Simulation summary

When LiScSTe (P3m1, no. 156) (in the LiLuSTe lattice) is calculated with rSCAN, the theoretical electronic band gap is 1.50 eV.
We ran DD-PBE0 on SrZnAs (C2/m, no. 12) and found that its theoretical electronic band gap is 0.70 eV.
We ran DFT-HSE06 on V4CrFe (P4/mmm, no. 123) (-1% (001) biaxial strain) and found that its theoretical electronic band gap is 0.00 eV.
We ran HSE06+D3(BJ) on HfSn4S3Se7 (P3m1, no. 156) and found that its theoretical electronic band gap is 0.91 eV.
We ran DFT (LDA) on Al3As2Sb (I-4m2, no. 119) (ε_biax = +2.25% in the (110) plane, all other strains zero) and found that its theoretical electronic band gap is 0.86 eV.
When TaAg2Cu3 (P4mm, no. 99) (P = 8 GPa) is calculated with HSEsol+SOC, the theoretical electronic band gap is 0.00 eV.
We ran DFT-PBEsol on La7Al (Fm-3m, no. 225) and found that its theoretical electronic band gap is 0.00 eV.
We ran AM05 on CsK2AsO4 (I-42m, no. 121) (P = 2.5 GPa) and found that its theoretical electronic band gap is 3.97 eV.
When Rb2MnCl4 (rubidium tetrachloromanganate(II)) (I4/mmm, no. 139) is calculated with DFT-HSE06, the theoretical electronic band gap is 5.26 eV.
In the lab, unstrained Li2O (Fm-3m) shows a band gap of 8.0 eV (single crystal). We ran DFT-HSE06 on anticotunnite lithium oxide (-0.5% uniaxial strain parallel to [010]) and found that its theoretical electronic band gap is 7.56 eV.
When CdIn2GeN4 (I-42m, no. 121) is calculated with HSEsol, the theoretical electronic band gap is 1.27 eV.
We ran DFT-HSE06 on NaLi2BiBr6 (R-3, no. 148) (+0.75% (0001) biaxial strain) and found that its theoretical electronic band gap is 4.21 eV.
When hexagonal-diamond germanium (P63/mmc, no. 194) (-2% uniaxial strain parallel to [1-100]) is calculated with DFT-PBEsol, the theoretical electronic band gap is 0.00 eV.
Experiment gives Ag2ZnGeS4 (I-42m) a band gap of 2.5 eV (tetragonal). When stannite-type Ag2ZnGeS4 is calculated with DD-RSH-CAM, the theoretical electronic band gap is 2.15 eV.
In experiments on unstrained PdCoO2 (R-3m), the band gap is 0 eV (a metal, no gap). When PdCoO2 delafossite (+0.8% (10-10) biaxial strain) is calculated with DFT-HSE06, the theoretical electronic band gap is 0.00 eV.
We ran DFT-PBEsol on MgIrPtZn (F-43m, no. 216) and found that its theoretical electronic band gap is 0.00 eV.